1. NaLiZn2Sb2 (I-42d): r²SCAN, averaged at 300 K mean hole mass 0.28 mₑ
2. ZrTe4 (P4/mcc): anisotropic Eliashberg theory in PBEsol superconducting temperature by anisotropic Eliashberg theory 0.3 K
3. 3R-copper aluminum dioxide: HSE06 computed band gap 3.52 eV
4. Li6Ba (P4/mmm): r2SCAN density 1.52 g/cm³, energy above competing phases 49 meV/atom, cohesive energy 1.59 eV/atom, states at Fermi level 0.70 per eV per atom
5. BiPoI (P3m1): r²SCAN+rVV10 formation energy -0.36 eV/atom
6. BaLaCuS3 (P2_1/m): r2SCAN density 4.56 g/cm³, energy above competing phases 37 meV/atom, cohesive energy 5.08 eV/atom
7. Ca2Ag2I (R-3m): r²SCAN+rVV10 computed band gap 0.00 eV
8. calcium thorium phosphate (Pc): r2SCAN density 5.29 g/cm³, energy above competing phases 13 meV/atom, cohesive energy 6.33 eV/atom [measured: CaTh(PO4)2 (brabantite, monazite type, P21/c): density = 5.27 g/cm³ (calculated from cell)]
9. silicon ditelluride (I-42d): r²SCAN+rVV10, averaged at 300 K mean hole mass 0.53 mₑ
10. LiPdBi (F-43m): r2SCAN formation energy -0.41 eV/atom
11. SrSnS2 (Pm): r2SCAN electron effective mass 0.23 m_e
12. calcium dichloride (I4_1/amd): HSE06 formation energy -2.56 eV/atom [measured: CaCl2 (Pnnm): formation enthalpy = -795.8 kJ/mol]
13. CaCd(SeCN)4 (I-4): HSE06 computed band gap 3.90 eV
14. AgMgAlO3 (R3m): r2SCAN density 5.32 g/cm³, cohesive energy 5.12 eV/atom
15. NaPb4S5 (I4/m): PBEsol formation energy -0.60 eV/atom
16. BaLuCuS3 (Cmcm), temperature: 300: Boltzmann equation in PET-MAD, on a structure that the potential relaxed and DFT didn't share of the lattice thermal conductivity that is tunnelling between modes at 300 K by the Boltzmann equation in a learned potential 4 %, share of the heat-carrying phonons' scattering that is by four-phonon collisions at 300 K by the Boltzmann equation in a learned potential 12 %, free path beyond which half of the heat is carried at 300 K by the Boltzmann equation in a learned potential 22.9 nm
17. CsV3O6(SeO3)(TeO3) (P6_3): r2SCAN magnetic moment 0.00 μB/atom
18. Ag2ZnCl4 (I-42m): r²SCAN+rVV10 lowest optical vibration at Γ 22 cm⁻¹, highest vibration at Γ, with the longitudinal shift 307 cm⁻¹, mean frequency of the polar vibrations 31 cm⁻¹
19. Li5CuN2 (Pmmm): r2SCAN quadrupole resonance frequency of ⁷Li 0.364 MHz, quadrupole coupling of ⁷Li 0.728 MHz
20. NaBeF3 (P21/c): HSE06 computed band gap 9.55 eV
21. CsAg3S2 (C2/m): r²SCAN+rVV10 volume 23.7 Å³/atom [measured: volume = 24.09 Å³/atom (diffraction)]
22. LiSn2P2 (R-3m): anisotropic Eliashberg theory in r²SCAN superconducting temperature by anisotropic Eliashberg theory in r2SCAN 2.8 K
23. TlBiSF2 (P3m1): r²SCAN+rVV10 magnetic moment 0.00 μB/atom
24. Na3PO4 (Pnma): r²SCAN+rVV10 density 2.52 g/cm³, cohesive energy 4.67 eV/atom [measured: Na3PO4 (P-421c): cohesive energy = 3550.7 kJ/mol (enthalpy of atomisation at 298.15 K)]